IrAl2 (space group Fm-3m), +1% uniaxial strain along [111]
functional: r2SCAN-L
DOS within ~0.2 eV of E_F: 0.423 states/eV per atom
Fermi velocity averaged over the Fermi surface: 8.416 10⁵ m/s
E(ε) − E(0): 0.544 meV atom⁻¹
longitudinal stress in uniaxial tension (+) or compression (−): 1.129 GPa

NaLaPb2O6 (space group P4/mmm)
functional: revTPSS
DOS within ~0.2 eV of E_F: 0.195 states/eV per atom

InSH (space group Pm), uniaxial [001] strain of +2%
functional: PET-MAD-S 1.6+D3(BJ) (machine-learned potential)
atomic volume: 21.9 A^3/atom

SiTe (silicon monotelluride) (space group P63mc)
functional: vdW-DF
remark: doubtful: the gap is so narrow that the bands may be crossed or inverted
computed E_g^dir: 1.052 eV

Pd8AgAu (space group P2/m), on the lattice of Cu8AgAu
functional: vdW-DF3-opt1
DOS within ~0.2 eV of E_F: 1.434 states/eV per atom

InGa3NSb3 (space group P3m1)
functional: GGA-PBEsol
DOS within ~0.2 eV of E_F: 0.268 states/eV per atom

trigonal barium disilicide (space group P-3m1)
functional: r²SCAN
ΔH_f: -0.42 eV/atom
experiment: BaSi2 (Pnma): formation enthalpy = -140 kJ/mol (powder, Knudsen effusion vapour pressures)

GaAl4P4As (space group R3m)
functional: HSE
computed E_g^dir: 2.741 eV
direction-averaged hole mass m_h (harmonic mean): 0.344 m₀
median energy of optical transitions: 5.594 eV

Y4AsP2Sb (space group Imma), Imma order with 46% unlike pairs
functional: HSE
computed band gap E_g: 0.00 eV

SO3 (space group P-421c)
functional: TPSSh
computed E_g^dir: 6.971 eV
median energy of optical transitions: 12.46 eV

Pb2CoWO6 (lead cobalt tungstate) (space group Fm-3m)
functional: PET-OMat-S (machine-learned potential)
atomic volume: 13.2 A^3/atom

Mn2ZnGa (space group P4/mmm)
functional: PBEsol+SOC
net spin moment: 1.30 Bohr magnetons per atom

PtTaBr6 (space group C2/m)
functional: r2SCAN+rVV10
mean first-shell distance ⟨R⟩ for the Br site: 2.513 Å

CaCu3InS4 (space group Ama2)
functional: GGA-PBEsol
atomic volume: 19.1 A^3/atom

CaZnCdTeO6 (space group R3)
functional: HSE
onset energy of strong light absorption (abs. coeff. 10/μm): 5.096 eV
reflectivity R(λ = 589 nm): 9.052 %
real part of the complex refractive index at 589 nm: 1.861
k at 589 nm: 0.000
real part of the complex refractive index at 193 nm: 2.070
k at 193 nm: 0.379

Nb2CrFe3 (space group P63/mmc)
functional: GGA-PBEsol
ΔH_f: -0.17 eV/atom